DFT results

Experiment gives Ag (Fm-3m) a bulk modulus of 105 GPa (adiabatic). Calculations on 3C-Ag with DFT-PBE yield a K0 of 92 GPa.
Measurements on Ge (Fd-3m) find a bulk modulus of 77 GPa (experimental reference value). With DFT-PBE, we obtain for alpha-Ge a K0 of 60 GPa.
Calculations on ZrHfN2 (P4/mmm) with DFT-PBE yield a K0 of 260 GPa.
Calculations on SrPbZr₂O₆ (No. 25) with SevenNet-l3i5 (machine-learned potential) yield a K0 of 118 GPa.
Experimentally, GaP (cubic, F-43m) has a bulk modulus of 89 GPa. With PW91, we obtain for wurtzite GaP (No. 186) a K0 of 75 GPa.
Calculations on In₂GaN₃ (No. 139) with PET-OMat-S (machine-learned potential) yield a K0 of 167 GPa.
Calculations on Fe₂IrNi₂ (No. 166) with MACE-MPA-0 (machine-learned potential) (remark: not the ground state) yield a K0 of 183 GPa.
Calculations on GaGeN₂ (No. 194) with PET-OMat-S (machine-learned potential) yield a K0 of 131 GPa.
Calculations on TiNb₂CN₂ (No. 187) with PET-OMat-S (machine-learned potential) yield a K0 of 273 GPa.
In the lab, Pd (Fm-3m) shows a bulk modulus of 190.9 GPa (fcc). With LAK, we obtain for face-centered cubic Pd a K0 of 130 GPa.
Calculations on ordered Cd₀.₇₅Zn₀.₂₅S₀.₇₅Se₀.₂₅ (No. 156) with PET-OMat-S (machine-learned potential) yield a K0 of 53 GPa.
With PET-OMAD-S (machine-learned potential), we obtain for TiMoN₂ (No. 194) a K0 of 305 GPa.
With DFT (LDA), we obtain for NiW (No. 123) a K0 of 305 GPa.
In the lab, Bi (R-3m) shows a bulk modulus of 34.23 GPa (single crystal, 4.2 K, from ultrasonic pulse-echo elastic constants). With DFT (LDA), we obtain for simple cubic Bi (No. 221) a K0 of 56 GPa.
With WC, we obtain for CaBi₃ (No. 221) a K0 of 51 GPa.
In the lab, GaN (Fm-3m) shows a bulk modulus of 208 GPa (NaCl type, bulk material, high-pressure phase, high-pressure X-ray diffraction). Calculations on B1 GaN with PET-OMAD-S (machine-learned potential) yield a K0 of 247 GPa.
Calculations on CdZn₅O₆ (No. 156) (lattice parameters set to MgZn₅O₆ values) with MACE-MPA-0 (machine-learned potential) yield a K0 of 157 GPa.
Calculations on HfNb₂O₆ (No. 21) with MACE-MPA-0 (machine-learned potential) yield a K0 of 50 GPa.
Calculations on MgIn₃ (No. 221) with DFT-PBE yield a K0 of 36 GPa.
Calculations on CrMnTe₂ (No. 58) with PET-OMat-S (machine-learned potential) yield a K0 of 42 GPa.
Calculations on HfWCN (No. 156) with PET-OMat-S (machine-learned potential) yield a K0 of 299 GPa.
With DFT-PBE, we obtain for InAlO₃ (No. 161) a K0 of 167 GPa.
Experiment gives AlN (P63mc) a bulk modulus of 210 GPa (wurtzite, derived from measured elastic constants). With DFT (r2SCAN), we obtain for w-AlN a K0 of 212 GPa.
Calculations on In4PAs3 (I-42m) with GFN1-xTB (tight binding) yield a K0 of 56 GPa.